| crystal | symmetry | case | expt. | method | cell volume per atom [Å³ per atom] |
|---|---|---|---|---|---|
| ScAgCuGa | F-43m | - | - | r²SCAN+rVV10 | 15.9 |
| R-Nb2O5 | - | uniaxial strain ∥ [001]: -3% | unstrained Nb2O5 (C2/m): volume 14.64 Å³/atom (diffraction) | PBEsol | 13.6 |